DFT results

trigonal PtSb<sub>2</sub> in P-3m1 by PBE+D3(BJ) => mean atomic volume 23 A^3/atom [expt.: PtSb2 (Pa-3): volume 22.28 Å³/atom (diffraction)]
In4AlP5 in R3m, -3% biaxial strain in the (0001) plane by PBE => mean atomic volume 24 A^3/atom
NdMn4Bi12 in Im-3 by PBE => mean atomic volume 29 A^3/atom
hexagonal Ga<sub>2</sub>NP in P-6m2 by PBE+D3(BJ) (remark: doubtful: it relaxed to a cell whose proportions differ from the given one's by over 8%) => mean atomic volume 17 A^3/atom